Calculated properties

Q: What does r²SCAN+rVV10 give for MoPt2Se6 (space group C2/m)?
A: The density of electronic states g(E) within roughly 0.2 eV on either side of the Fermi level is 0.286 states/eV per atom, the spin polarization ratio near the Fermi energy is 73.94 % and the maximum local spin moment is 1.896 μB.

Task: estimate the r²SCAN+rVV10 result for Ni4Cu5 (space group I4/mmm).
Answer: density of electronic states g(E) within roughly 0.2 eV on either side of the Fermi level 0.771 states/eV per atom, spin polarization ratio near the Fermi energy -54.66 % and maximum local spin moment 0.462 μB

Q: What does optB88-vdW give for a sheet of FeCoPI (+3% biaxial strain in its plane)?
A: The density of electronic states g(E) within roughly 0.2 eV on either side of the Fermi level is 0.855 states/eV per atom.

Q: What does HSE06 hybrid DFT give for Pb2WTiO6 (space group C2/m)?
A: The density of electronic states g(E) within roughly 0.2 eV on either side of the Fermi level is 0.328 states/eV per atom, the modulus of rigidity (Hill average) is 32.90 GPa, the E_Hill is 93.56 GPa, the Poisson's ratio νH in the Hill approximation is 0.422, the speed of sound (longitudinal, polycrystalline) is 4.958 km s⁻¹ and the polycrystalline shear wave velocity is 1.823 km s⁻¹.

Task: estimate the DFT (PBEsol) result for CuAl2-type FeSn2 (sheared by +1.5% between the [100] and [001] axes).
Answer: density of electronic states g(E) within roughly 0.2 eV on either side of the Fermi level 0.536 states/eV per atom, spin polarization ratio near the Fermi energy -25.26 %, maximum local spin moment 1.574 μB, ΔE vs. the undeformed cell 0.734 meV atom⁻¹ and shear stress σs 0.859 GPa
In experiments on unstrained FeSn2 (I4/mcm), the ordered moment is 1.7 μB (for Fe, at 5 K).

Task: estimate the OFR2 result for CoCr2Se4 (space group C2/m) ((001) biaxial strain, ε = +3%).
Answer: density of electronic states g(E) within roughly 0.2 eV on either side of the Fermi level 0.369 states/eV per atom, spin polarization ratio near the Fermi energy 73.55 % and maximum local spin moment 3.030 μB

Task: estimate the DFT (PBEsol) result for MgTaAu6 (space group P4/mmm) ((100) biaxial strain, ε = -1.2%).
Answer: density of electronic states g(E) within roughly 0.2 eV on either side of the Fermi level 0.654 states/eV per atom, ΔE vs. the undeformed cell 0.564 meV atom⁻¹ and half-trace of the in-plane stress tensor (compression negative) -0.610 GPa

Q: What does TM give for Ti3V2N4 (space group C2/m) (at 4 GPa)?
A: The density of electronic states g(E) within roughly 0.2 eV on either side of the Fermi level is 0.275 states/eV per atom.

Q: What does optB88-vdW give for GaSnBi (space group I4mm) (-0.5% biaxial strain in the (100) plane)?
A: The density of electronic states g(E) within roughly 0.2 eV on either side of the Fermi level is 0.516 states/eV per atom and the mean magnitude of the group velocity on the Fermi surface is 10.75 10⁵ m/s.

Q: What does BEEF-vdW give for Fe2Pt5Ni3 (space group C2/m)?
A: The density of electronic states g(E) within roughly 0.2 eV on either side of the Fermi level is 0.942 states/eV per atom, the spin polarization ratio near the Fermi energy is -45.99 % and the maximum local spin moment is 2.962 μB.

Q: What does DFT-LDA give for α-MoB2 (+1% strain along [1-100], no Poisson relaxation)?
A: The density of electronic states g(E) within roughly 0.2 eV on either side of the Fermi level is 0.478 states/eV per atom, the mean magnitude of the group velocity on the Fermi surface is 6.604 10⁵ m/s, the ΔE vs. the undeformed cell is 1.634 meV atom⁻¹ and the tension-positive uniaxial stress is 6.245 GPa.

Task: estimate the WC result for MnPtNiAl (space group F-43m) (at a pressure of 4 GPa).
Answer: density of electronic states g(E) within roughly 0.2 eV on either side of the Fermi level 0.599 states/eV per atom, mean magnitude of the group velocity on the Fermi surface 4.760 10⁵ m/s, spin polarization ratio near the Fermi energy -29.58 % and maximum local spin moment 3.439 μB

Q: What does DFT-LDA give for PtS (space group F-43m)?
A: The density of electronic states g(E) within roughly 0.2 eV on either side of the Fermi level is 0.868 states/eV per atom, the mean magnitude of the group velocity on the Fermi surface is 6.156 10⁵ m/s and the ΔE (vs. P42/mmc phase) is 453.6 meV atom⁻¹.

Task: estimate the SOGGA11 result for W5Cu (space group C2/m).
Answer: density of electronic states g(E) within roughly 0.2 eV on either side of the Fermi level 0.601 states/eV per atom

Task: estimate the DFT-LDA result for TiNiAl (space group P63/mmc).
Answer: density of electronic states g(E) within roughly 0.2 eV on either side of the Fermi level 0.729 states/eV per atom

Q: What does r²SCAN-L give for V5CoGe2 (space group P-4m2) (lattice parameters set to V5CoSi2 values)?
A: The density of electronic states g(E) within roughly 0.2 eV on either side of the Fermi level is 0.760 states/eV per atom.

Task: estimate the SCAN result for LuTiZr6 (space group P-6m2).
Answer: density of electronic states g(E) within roughly 0.2 eV on either side of the Fermi level 0.727 states/eV per atom

Task: estimate the DFT (PBEsol) result for LuMnOTe2 (space group C2/m) (lattice parameters set to LaMnOTe2 values).
Answer: density of electronic states g(E) within roughly 0.2 eV on either side of the Fermi level 0.263 states/eV per atom, spin polarization ratio near the Fermi energy 32.90 % and maximum local spin moment 4.108 μB

Task: estimate the DFT (PBEsol) result for Nb2MoNi (space group Fm-3m).
Answer: density of electronic states g(E) within roughly 0.2 eV on either side of the Fermi level 1.169 states/eV per atom, mean magnitude of the group velocity on the Fermi surface 3.322 10⁵ m/s, modulus of rigidity (Hill average) 61.30 GPa, E_Hill 168.0 GPa, elastic tensor component C11 269.9 GPa and elastic tensor component C12 189.0 GPa

Q: What does DFT (PBEsol) give for Sr4Ni3As (space group Pmm2)?
A: The density of electronic states g(E) within roughly 0.2 eV on either side of the Fermi level is 0.602 states/eV per atom, the modulus of rigidity (Hill average) is 20.19 GPa, the E_Hill is 51.38 GPa, the Poisson's ratio νH in the Hill approximation is 0.272, the speed of sound (longitudinal, polycrystalline) is 3.619 km s⁻¹ and the polycrystalline shear wave velocity is 2.025 km s⁻¹.

Q: What does HSE06 hybrid DFT give for SrMnZnP (space group P4/nmm)?
A: The density of electronic states g(E) within roughly 0.2 eV on either side of the Fermi level is 0.352 states/eV per atom, the spin polarization ratio near the Fermi energy is -38.78 % and the maximum local spin moment is 4.331 μB.

Task: estimate the r²SCAN+rVV10 result for FeCo4Ga5 (space group P4/mmm).
Answer: density of electronic states g(E) within roughly 0.2 eV on either side of the Fermi level 0.508 states/eV per atom, spin polarization ratio near the Fermi energy 17.35 % and maximum local spin moment 2.629 μB

Task: estimate the DFT-LDA result for TiSi2C3 (space group P3m1).
Answer: density of electronic states g(E) within roughly 0.2 eV on either side of the Fermi level 0.501 states/eV per atom

Task: estimate the DFT-LDA result for Ni3Sn4 (space group P-3m1) (lattice parameters set to Ge3Sn4 values) (remark: doubtful: the average over energy may be far from the value at the Fermi level itself, and can even change the other way).
Answer: density of electronic states g(E) within roughly 0.2 eV on either side of the Fermi level 0.614 states/eV per atom